Computed values

Compound  Symmetry  Case  Functional  Remark  Result  measured
MoN  P63/mmc  +4.5% shear strain between [11-20] and [1-100]  GGA-PBE  -  average nearest-neighbor distance 2.151 Å; shortest bond length from N to its first coordination sphere 2.133 Å; longest N bond length in the first coordination shell 2.223 Å  -
monoclinic Si4TaV  P2, no. 3  (100) plane strained biaxially by -1%  DFT-LDA  -  longest Si bond length in the first coordination shell 3.199 Å; strain perpendicular to the (100) plane 0.441 %  -
germanium monosulfide  -  two-dimensional crystal  HSE06@PBE  -  computed energy gap 1.90 eV  -
rhombohedral MgPbSeTe  R3m, no. 160  -  HSE06@PBE  -  computed direct band gap 1.383 eV  -
GaAlN2  Cm  -  r2SCANh  -  computed energy gap 3.96 eV  -
BeAl  Pm-3m  -  revPBE  -  average volume per atom 12.5 A^3/atom  -
hexagonal ordered Hf0.5Zr0.5N  P-6m2, no. 187  (10-10) plane strained biaxially by +1.5%  vdW-DF-C09  doubtful  average Fermi velocity 4.768 10⁵ m/s  -
orthorhombic CaO6SrTi2  Amm2, no. 38  (001) plane strained biaxially by -3%  DFT-LDA  -  computed energy gap 2.01 eV  -
tetragonal CuS2Sn  P4mm, no. 99  -  rev-vdW-DF2  -  average volume per atom 20.2 A^3/atom  -
AgCuAl3  P3m1  -  PET-OMat-S (machine-learned potential)  -  average volume per atom 16.6 A^3/atom  -
orthorhombic AsCu6SbSe8  Amm2, no. 38  -  r2SCAN+D4  -  near-Fermi-level density of states (DOS, window half-width ≈ 0.4 eV) 0.336 states/eV per atom  -
rhombohedral perovskite potassium niobate  -  under 2 GPa  GGA-PBEsol  -  average volume per atom 12.7 A^3/atom  KNbO3 (P4mm) at ambient pressure: volume 12.98 Å³/atom (diffraction)
rock-salt sodium fluoride  Fm-3m, no. 225  under 4 GPa  GW (G₀W₀@PBE)  -  computed direct band gap 11.38 eV  NaF (Fm-3m) at ambient pressure: band gap 11.5 eV
orthorhombic GeHfS8Zr2  C222, no. 21  -  GGA-PBEsol  -  conduction-band effective mass 0.47 m_0  -
orthorhombic scandium tantalate  Cmmm, no. 65  -  MACE-MPA-0 (machine-learned potential)  without LO-TO splitting  highest Γ-point phonon frequency 775 1/cm  -
collapsed tetragonal Ca122  I4/mmm, no. 139  -2.4% biaxial strain parallel to (110), zero out-of-plane strain  GGA-PBEsol  -  near-Fermi-level density of states (DOS, window half-width ≈ 0.2 eV) 0.493 states/eV per atom; energy difference ΔE with respect to the unstrained lattice 15.68 meV per atom; avg. in-plane stress (+ = tension) -6.933 GPa  -
rhombohedral Co3GeMoSi3  R3, no. 146  -  r²SCAN  doubtful: it includes the strain energy of another functional's geometry  formation energy from the elements -0.22 eV per atom  -
rhombohedral PtRu3  R-3m, no. 166  -1.5% uniaxial deformation along [1-100]  GGA-PBEsol  -  average volume per atom 13.7 A^3/atom  -
HgSO4  F-43m  -  MACE-MPA-0 (machine-learned potential)  -  formation energy from the elements -1.06 eV per atom  HgSO4 (Pmn21): formation enthalpy -1.2164 eV/atom (298 K)
tetragonal perovskite barium titanate  -  ε = +1.6% along [001], all other strain components zero  GGA-PBE  -  wavenumber of the lowest-lying optical phonon at the Brillouin zone centre (negative if imaginary) -127.4 1/cm; average electronic part of the relative permittivity 5.716; polarization-averaged long-wavelength refractive index 2.391; birefringence (ne − no) -0.236  unstrained BaTiO3 (P4mm): electronic permittivity 5.76 (approximate, square of visible refractive index 2.4), refractive index 2.365 (at 546 nm), size of the birefringence 0.097 (single crystal, at 450 nm)
orthorhombic gallium  Cmce, no. 64  (100) plane strained biaxially by +3.6%  GGA-PBE  -  near-Fermi-level density of states (DOS, window half-width ≈ 0.2 eV) 0.246 states/eV per atom; energy difference ΔE with respect to the unstrained lattice 9.943 meV per atom; avg. in-plane stress (+ = tension) 2.054 GPa  -
cubic thallium phosphide  Pm-3m, no. 221  -  DFT-LDA  -  average volume per atom 21.4 A^3/atom  -
monoclinic IrNi5Pd2Si8  Pm, no. 6  +0.75% uniaxial deformation along [100]  PET-OMAD-S (machine-learned potential)  -  average volume per atom 12.9 A^3/atom  -
cubic zinc telluride  F-43m, no. 216  -  PBE+D3(BJ)  -  computed energy gap 1.22 eV  band gap 2.28 eV (298 K)
tetragonal ordered CdSe0.5S0.5  P-4m2, no. 115  +1.5% biaxial strain parallel to (001), zero out-of-plane strain  GGA-PBE  without LO-TO splitting  highest Γ-point phonon frequency 225 1/cm  -
W6GaAl  Pm-3  +2.4% uniaxial strain along [110]  GGA-PBEsol  -  average volume per atom 15.4 A^3/atom  -
trigonal Au2CuIn3Sn6  P3m1, no. 156  -  BLYP  doubtful: it includes the strain energy of another functional's geometry  formation energy from the elements 0.19 eV per atom  -
monoclinic N8PbSi5  Pm, no. 6  -  PET-OMAD-S+D3(BJ) (machine-learned potential)  -  compression modulus 161 GPa  -
trigonal PbS4Zn3  P3m1, no. 156  -  r²SCAN  -  formation energy from the elements -0.81 eV per atom  -
rhombohedral ordered Cd0.5Zn0.5Te  R-3m, no. 166  -  RPBE  doubtful: it includes the strain energy of another functional's geometry  formation energy from the elements -0.21 eV per atom  -
rutile titanium dioxide  P42/mnm, no. 136  (100) plane strained biaxially by +0.75%  GFN1-xTB (tight binding)  -  computed energy gap 1.46 eV  unstrained TiO2 (rutile, P42/mnm): band gap 3.0 eV (bulk)
orthorhombic AsF8Ta  Cmmm, no. 65  under 1 GPa  HSE06@PBE  -  computed direct band gap 4.491 eV  -